Simulation summary

Task: estimate the AM05 result for AgAuS (#62).
Answer: V/N 19 Å³ per atom

Task: estimate the DFT-PBEsol result for GdCoNi4 (#65) (+0.5% strain applied along the [100] axis).
Answer: V/N 13 Å³ per atom

Q: What does PET-OMat-S (machine-learned potential) give for CoNiO2 (#166) (+1.5% strain applied along the [0001] axis)?
A: The V/N is 10 Å³ per atom.

Q: What does PBE+D3(BJ) give for LuAsSe2Te2 (#187)?
A: The V/N is 26 Å³ per atom.

Q: What does SevenNet-l3i5 (machine-learned potential) give for Ti3AlN (Pm-3m) (+1% uniaxial strain along [110])?
A: The V/N is 14 Å³ per atom.

Q: What does vdW-DF-C09 give for InPN2 (P3m1)?
A: The V/N is 14 Å³ per atom.

Q: What does DFT-PBEsol give for FeCoNi2 (Pmm2)?
A: The V/N is 11 Å³ per atom.

Q: What does DFT (LDA) give for lead(II) zirconate (PbZrO3) (#99) (-0.75% (001) biaxial strain)?
A: The V/N is 14 Å³ per atom.
As measured, unstrained PbZrO3 (Pbam) has a volume of 14.27 Å³/atom (100 K, diffraction).

Q: What does PET-OMat-S+D3(BJ) (machine-learned potential) give for pyrargyrite (silver orthothioantimonite)?
A: The V/N is 21 Å³ per atom.
As measured, it has a volume of 21.91 Å³/atom (diffraction).

Task: estimate the GFN1-xTB (tight binding) result for CoNi3Si4 (Pmc21) (+2.4% biaxial strain in the (001) plane) (remark: doubtful: it relaxed to a cell whose proportions differ from the given one's by over 8%).
Answer: V/N 14 Å³ per atom

Task: estimate the DFT-PBE result for Nd4Fe10ZnGe3 (#166).
Answer: V/N 17 Å³ per atom

Q: What does MACE-MPA-0 (machine-learned potential) give for Ag2TaNbO6 (R3)?
A: The V/N is 14 Å³ per atom.

Q: What does SevenNet-0 (machine-learned potential) give for Rb2MoPAs (#71)?
A: The V/N is 27 Å³ per atom.

Task: estimate the SevenNet-l3i5 (machine-learned potential) result for Ga2CO (P3m1).
Answer: V/N 13 Å³ per atom

Task: estimate the DFT-PBE result for HfZr3Se8 (I-42m).
Answer: V/N 24 Å³ per atom

Task: estimate the vdW-DF-cx result for lead zirconate titanate 50/50 (Pb2ZrTiO6) (#99).
Answer: V/N 14 Å³ per atom

Task: estimate the PBE+D3(BJ) result for LuAlO3 (R3c).
Answer: V/N 10 Å³ per atom

Q: What does r²SCAN+rVV10 give for Sn2SSe (#31) (at 4 GPa)?
A: The V/N is 24 Å³ per atom.

Task: estimate the DFT-PBE result for In5GaAs6 (Cm).
Answer: V/N 29 Å³ per atom

Q: What does DFT (LDA) give for MoSSe (#186) (-0.8% strain applied along the [1-100] axis)?
A: The V/N is 18 Å³ per atom.

Q: What does PET-OMAD-S (machine-learned potential) give for AgBiO3 (R-3) (-2.4% biaxial strain in the (0001) plane)?
A: The V/N is 14 Å³ per atom.
As measured, unstrained AgBiO3 (R-3) has a volume of 14.81 Å³/atom (diffraction).

Task: estimate the DFT-PBEsol result for AlBN2 (P3m1) (-2.4% biaxial strain in the (0001) plane).
Answer: V/N 8 Å³ per atom

Q: What does DFT (LDA) give for MgCuPCl (#160)?
A: The V/N is 18 Å³ per atom.

Q: What does MACE-MPA-0 (machine-learned potential) give for Fe6Al2C (#123)?
A: The V/N is 11 Å³ per atom.